Computed values

1. rock salt indium(III) nitride (Fm$\bar{3}$m): WC B$_{0}$ 178 GPa [measured: bulk modulus 170 GPa (rocksalt)]
2. delta-caesium lead iodide: WC formation energy -1.2 eV atom⁻¹ [measured: formation enthalpy -538.9 kJ/mol, or -1.117 eV/atom (solution calorimetry in DMSO)]
3. rhombohedral FeNiO$_{3}$ (R$\bar{3}$), biaxially strained by +1% in the (10$\bar{1}$0) plane: PBE volume 9 Å3/atom
4. hexagonal beryllium (P6$_{3}$/mmc), under biaxial strain of +1.6% in the (0001) plane, other dimensions fixed: PET-MAD-S 1.6 (machine-learned potential) (remark: without LO-TO splitting) highest phonon wavenumber at q = 0 (without LO–TO splitting) 656 1/cm
5. monoclinic CoAu$_{2}$Cu (C2/m): revPBE density of electronic states g(E) within roughly 0.2 eV on either side of the Fermi level 0.920 states/eV per atom, avg. Fermi velocity v$_{F}$ 2.870 10⁵ m/s, DOS spin polarization near E$_{F}$ -69.53 %, largest local magnetic moment (spin contribution) 1.719 Bohr magnetons
6. trigonal W$_{2}$MoCrN$_{4}$ (P3m1): LDA (VWN) (remark: doubtful) density of electronic states g(E) within roughly 0.2 eV on either side of the Fermi level 0.478 states/eV per atom
7. MgTe (F-43m): PET-OMAD-S (machine-learned potential) Hill shear modulus 8.99 GPa, VRH Young's modulus 25.10 GPa, elastic stiffness constant C$_{11}$ 46.53 GPa, elastic stiffness constant C$_{12}$ 37.20 GPa, elastic stiffness constant C$_{44}$ 13.91 GPa, ν (Hill average) 0.396
8. Hf3ZrO8 (P1): HSE06@PBE calculated band gap E$_{g}$ 5.8 eV
9. tetragonal Pb$_{2}$SbVO$_{6}$ (P4/mmm): PBEsol formation energy -1.5 eV atom⁻¹
10. tetragonal MnFeNi$_{6}$ (P4/mmm), +3% strain along [001], no Poisson relaxation: SevenNet-0 (machine-learned potential) energy relative to the unstrained structure 6.621 meV atom⁻¹, uniaxial stress (tension positive) 6.289 GPa
11. tetragonal MnFePtNi (P4mm): MACE-MPA-0 (machine-learned potential) (remark: not the ground state) formation energy -0.1 eV atom⁻¹
12. tetragonal CaSrZr$_{2}$O$_{6}$ (P4/mmm), under 20 GPa: PBEsol volume 13 Å3/atom
13. HfZrS$_{4}$, 2D slab, ε$_{biax}$ = +1% in plane: LDA calculated band gap E$_{g}$ 1.1 eV
14. GaAl3N4 (Pm), +1% biaxial strain in the (010) plane: PBEsol m$_{e}$* 0.27 m₀
15. tetragonal Ru$_{2}$GeSi (P4/mmm): PET-OMat-S (machine-learned potential) softest optical mode frequency at q = 0 (negative if unstable) 95.14 1/cm
16. SnSi6C5Ge2 (R3m): rev-vdW-DF2 calculated band gap E$_{g}$ 0.0 eV
17. LiLaMn2O6 (Pmc21): PBE+U cell parameter a 7.658 Å, b lattice parameter 5.309 Å, cell length c 5.419 Å
18. KLiSnN2 (P-4m2), +0.5% biaxial strain in the (100) plane: HSE06@PBE calculated band gap E$_{g}$ 1.5 eV
19. Pb3Ge2Sn (P3m1): PET-OMAD-S (machine-learned potential) elastic stiffness constant C$_{44}$ 10.47 GPa
20. orthorhombic K$_{5}$AuO$_{2}$I$_{2}$ (Pbam): PBEsol cell parameter a 7.126 Å, b lattice parameter 13.89 Å, cell length c 5.455 Å, mass per unit volume 4.171 g/cm^3, nearest-neighbor distance averaged over all atoms 2.646 Å, shortest O–neighbor distance in the first coordination shell 2.019 Å [measured: a = 7.204, b = 14.027, c = 5.511 Å (diffraction, on the paper's own axes)]
21. monoclinic GaAlN$_{2}$ (Pm): PBEsol volume 9 Å3/atom
22. ScYN2 (P3m1): PBE (remark: doubtful: the gap is so narrow that the bands may be crossed or inverted) calculated minimum vertical band gap 0.684 eV
23. B2 LuAu, biaxially strained by +3% in the (001) plane: WC avg. Fermi velocity v$_{F}$ 7.023 10⁵ m/s, mean in-plane stress (negative in compression) 4.035 GPa
24. Al2NP (P3m1), +2.4% uniaxial strain along [1-100]: PET-OMAD-S (machine-learned potential) (remark: without LO-TO splitting) highest phonon wavenumber at q = 0 (without LO–TO splitting) 635 1/cm